Computed values

According to DFT (PBE), MgZn5Sb4 (space group P-42m) (at 3 GPa) has an a of 6.226 angstrom, a c-axis length of 6.424 angstrom, a calculated density of 5.590 g cm⁻³, an average nearest-neighbor distance of 2.703 angstrom, a minimum first-shell coordination distance d_min of Zn of 2.670 angstrom and a longest Zn–neighbour distance in the first coordination sphere of 2.737 angstrom.

According to DFT (PBEsol), hexagonal GaNbC2 (space group P6_3mc) has an a of 3.455 angstrom, a c-axis length of 10.29 angstrom, a calculated density of 5.826 g cm⁻³ and an average nearest-neighbor distance of 2.024 angstrom.

According to r2SCAN meta-GGA, Pd (space group Fm-3m) has an a of 3.911 angstrom, a calculated density of 11.81 g cm⁻³, an average nearest-neighbor distance of 2.766 angstrom, a minimum first-shell coordination distance d_min of Pd of 2.766 angstrom and a longest Pd–neighbour distance in the first coordination sphere of 2.766 angstrom. When it is measured, a = 3.89 Å (fcc) and the density is 12 g/cm³ (near STP).

According to rev-vdW-DF2, orthorhombic SbBN2 (space group Pmmn) (under an applied pressure of 4.5 GPa) has an a of 2.701 angstrom, a b of 4.680 angstrom, a c-axis length of 7.013 angstrom, a calculated density of 6.018 g cm⁻³, an average nearest-neighbor distance of 1.636 angstrom and a minimum first-shell coordination distance d_min of B of 1.469 angstrom.

According to DFT (PBE), hexagonal Tl (space group P6_3/mmc) has an a of 3.629 angstrom, a c-axis length of 5.525 angstrom, a calculated density of 10.77 g cm⁻³ and an average nearest-neighbor distance of 3.467 angstrom. Measurements on it find a = 3.456 Å (α hexagonal) and a density of 11.84 g/cm³ (293 K).

According to DFT (PBE), CuPt-ordered In2PAs (space group R3m) (biaxial ε∥ = +3%, (0001) plane) has an a of 4.412 angstrom, a c-axis length of 20.66 angstrom, a calculated density of 4.798 g cm⁻³, an average nearest-neighbor distance of 2.625 angstrom, a minimum first-shell coordination distance d_min of P of 2.584 angstrom and a longest P–neighbour distance in the first coordination sphere of 2.660 angstrom.

At the DFT (PBEsol) level, orthorhombic SiO2 (space group Fddd) (uniaxially strained by +1% along [100]) shows an a of 4.786 angstrom, a b of 9.477 angstrom, a c-axis length of 14.72 angstrom, a calculated density of 2.391 g cm⁻³, an average nearest-neighbor distance of 1.617 angstrom and a minimum first-shell coordination distance d_min of O of 1.611 angstrom. Measurements on unstrained SiO2 (phase not stated) find a density of 2.66 g/cm³ (298 K).

At the DFT (PBEsol) level, GeSi7C7Sn (space group P3m1) shows an a of 3.184 angstrom, a c-axis length of 21.77 angstrom, a calculated density of 4.100 g cm⁻³ and an average nearest-neighbor distance of 1.928 angstrom.

At the DFT (PBEsol) level, Al2NP (space group R3m) (-1% uniaxial strain along [1-100]) shows an a of 3.423 angstrom, a c-axis length of 17.46 angstrom, a calculated density of 2.762 g cm⁻³, an average nearest-neighbor distance of 2.022 angstrom, a minimum first-shell coordination distance d_min of N of 1.901 angstrom and a longest N–neighbour distance in the first coordination sphere of 2.055 angstrom.

According to DFT-LDA, CdSiAs2 (space group P3m1) (at 1 GPa) has an a of 3.988 angstrom, a c-axis length of 6.768 angstrom, a calculated density of 5.172 g cm⁻³, an average nearest-neighbor distance of 2.382 angstrom, a minimum first-shell coordination distance d_min of Cd of 2.509 angstrom and a longest Cd–neighbour distance in the first coordination sphere of 2.594 angstrom. When CdSiAs2 (chalcopyrite, I-42d) at ambient pressure is measured, the density is 5.117 g/cm³ (X-ray).

According to PBE+U, monoclinic Na7Cr5O12 (space group C2/m) has an a of 5.310 angstrom, a b of 9.133 angstrom, a c-axis length of 10.92 angstrom and a conventional unit cell angle β of 98.90 degrees.

According to DFT (PBEsol), MgCdZn2O4 (space group Cm) (-3% uniaxial strain along [010]) has an a of 12.26 angstrom, a b of 3.226 angstrom, a c-axis length of 5.859 angstrom, a calculated density of 5.393 g cm⁻³, an average nearest-neighbor distance of 1.989 angstrom and a minimum first-shell coordination distance d_min of Zn of 1.948 angstrom.

At the r2SCAN meta-GGA level, CdHgTe2 (space group P3m1) shows an a of 4.640 angstrom, a c-axis length of 7.606 angstrom, a calculated density of 6.653 g cm⁻³, an average nearest-neighbor distance of 2.843 angstrom, a minimum first-shell coordination distance d_min of Hg of 2.847 angstrom and a longest Hg–neighbour distance in the first coordination sphere of 2.853 angstrom.

At the rev-vdW-DF2 level, trigonal Ge2As2Te5 (space group P-3m1) (biaxial ε∥ = +1%, (0001) plane) shows an a of 4.191 angstrom, a c-axis length of 16.50 angstrom, a calculated density of 6.176 g cm⁻³, an average nearest-neighbor distance of 2.928 angstrom, a minimum first-shell coordination distance d_min of Ge of 2.969 angstrom and a longest Ge–neighbour distance in the first coordination sphere of 2.995 angstrom. Experiment gives unstrained Ge2As2Te5 (trigonal, P-3m1) a = 4.084, c = 17.01 Å and a density of 6.3 g/cm³ (X-ray density).

According to DFT-LDA, Pt3Pd4NiSi8 (space group Pm) (at 12 GPa) has an a of 5.396 angstrom, a b of 3.414 angstrom, a c-axis length of 11.65 angstrom, a calculated density of 10.02 g cm⁻³, an average nearest-neighbor distance of 2.359 angstrom and a minimum first-shell coordination distance d_min of Ni of 2.299 angstrom.

At the DFT-LDA level, rhombohedral Cs2LiLuCl6 (space group R-3m) shows an a of 7.121 angstrom, a c-axis length of 35.42 angstrom, a calculated density of 4.230 g cm⁻³, an average nearest-neighbor distance of 2.689 angstrom, a minimum first-shell coordination distance d_min of Cl of 2.419 angstrom and a longest Cl–neighbour distance in the first coordination sphere of 2.591 angstrom.

According to DFT (PBEsol), trigonal Zn6SeTe5 (space group P-3m1) has an a of 3.929 angstrom, a c-axis length of 19.62 angstrom, a calculated density of 7.022 g cm⁻³ and an average nearest-neighbor distance of 2.775 angstrom.

According to DFT (PBEsol), tetragonal YNi2Si2 (space group I4/mmm) has an a of 3.925 angstrom, a c-axis length of 9.450 angstrom, a calculated density of 5.987 g cm⁻³ and an average nearest-neighbor distance of 2.428 angstrom. Measurements on it find a = 3.959, c = 9.55 Å (diffraction).

At the DFT (PBE) level, tetragonal La2AgCuSb4 (space group P-4m2) shows an a of 4.411 angstrom, a c-axis length of 10.74 angstrom, a calculated density of 7.443 g cm⁻³ and an average nearest-neighbor distance of 2.999 angstrom.

According to r2SCAN meta-GGA, Zr2Ti3N5 (space group C2/m) (+1% uniaxial strain along [001]) has an a of 10.31 angstrom, a b of 3.094 angstrom, a c-axis length of 7.696 angstrom, a calculated density of 6.171 g cm⁻³, an average nearest-neighbor distance of 2.141 angstrom and a minimum first-shell coordination distance d_min of Ti of 2.109 angstrom.

According to PBE+U, trigonal AgNiAlF6 (space group P321) has an a of 9.014 angstrom and a c-axis length of 4.813 angstrom.

According to DFT (PBEsol), In3P2As (space group Cm) (-1% biaxial strain in the (001) plane) has an a of 18.12 angstrom, a b of 4.168 angstrom, a c-axis length of 8.479 angstrom, a calculated density of 5.129 g cm⁻³, an average nearest-neighbor distance of 2.549 angstrom and a minimum first-shell coordination distance d_min of P of 2.535 angstrom.

According to PBE+U, Ba2EuCd3O6 (space group P6322) has an a of 6.707 angstrom and a c-axis length of 12.75 angstrom.

According to PBE+D3(BJ), hexagonal BiVS4 (space group P-6m2) has an a of 3.408 angstrom, a c-axis length of 11.97 angstrom, a calculated density of 5.353 g cm⁻³ and an average nearest-neighbor distance of 2.569 angstrom.

According to DFT (PBE), hexagonal HfMn6Sn6 (space group P6/mmm) (biaxial ε∥ = +1.5%, (0001) plane) has an a of 5.475 angstrom, a c-axis length of 8.908 angstrom, a calculated density of 8.764 g cm⁻³, an average nearest-neighbor distance of 2.752 angstrom, a minimum first-shell coordination distance d_min of Mn of 2.712 angstrom and a longest Mn–neighbour distance in the first coordination sphere of 2.830 angstrom. In experiments on unstrained HfMn6Sn6 (P6/mmm), a = 5.449, c = 8.977 Å (300 K, neutron powder diffraction).

At the r2SCAN meta-GGA level, monoclinic Pt2Pd2GeSi3 (space group Pm) (uniaxially strained by -2.4% along [100]) shows an a of 5.491 angstrom, a b of 3.618 angstrom, a c-axis length of 6.101 angstrom, a calculated density of 10.41 g cm⁻³, an average nearest-neighbor distance of 2.425 angstrom and a minimum first-shell coordination distance d_min of Pt of 2.408 angstrom.

At the DFT (PBEsol) level, tetragonal CoPdPt2Ge2Si2 (space group I4mm) (biaxial ε∥ = +1.5%, (001) plane) shows an a of 4.848 angstrom, a c-axis length of 9.805 angstrom, a calculated density of 10.91 g cm⁻³, an average nearest-neighbor distance of 2.396 angstrom, a minimum first-shell coordination distance d_min of Co of 2.281 angstrom and a longest Co–neighbour distance in the first coordination sphere of 2.544 angstrom.

At the DFT (PBEsol) level, orthorhombic Fe3Co2 (space group Fmmm) shows an a of 2.784 angstrom, a b of 3.947 angstrom, a c-axis length of 19.77 angstrom, a calculated density of 8.725 g cm⁻³, an average nearest-neighbor distance of 2.407 angstrom and a minimum first-shell coordination distance d_min of Fe of 2.406 angstrom.

According to DFT (PBEsol), BiGaO3 (space group R3c) (-0.75% biaxial strain in the (0001) plane) has an a of 5.483 angstrom, a c-axis length of 13.74 angstrom, a calculated density of 9.099 g cm⁻³, an average nearest-neighbor distance of 2.009 angstrom, a minimum first-shell coordination distance d_min of Bi of 2.314 angstrom and a longest Bi–neighbour distance in the first coordination sphere of 2.453 angstrom.

At the DFT-LDA level, tetragonal TaTiN2 (space group P4/mmm) (biaxial ε∥ = +1.6%, (001) plane) shows an a of 3.077 angstrom, a c-axis length of 4.247 angstrom, a calculated density of 10.61 g cm⁻³, an average nearest-neighbor distance of 2.124 angstrom, a minimum first-shell coordination distance d_min of N of 2.124 angstrom and a longest N–neighbour distance in the first coordination sphere of 2.175 angstrom.

According to DFT (PBE), tetragonal CrVO4 (space group I4_1md) has an a of 6.441 angstrom, a c-axis length of 5.740 angstrom, a calculated density of 4.656 g cm⁻³, an average nearest-neighbor distance of 1.874 angstrom, a minimum first-shell coordination distance d_min of V of 1.832 angstrom and a longest V–neighbour distance in the first coordination sphere of 1.982 angstrom.

According to r2SCAN meta-GGA, tetragonal CsLiAu2Cl6 (space group I-4m2) has an a of 7.336 angstrom, a c-axis length of 10.81 angstrom, a calculated density of 4.263 g cm⁻³, an average nearest-neighbor distance of 2.602 angstrom, a minimum first-shell coordination distance d_min of Cs of 3.689 angstrom and a longest Cs–neighbour distance in the first coordination sphere of 3.754 angstrom.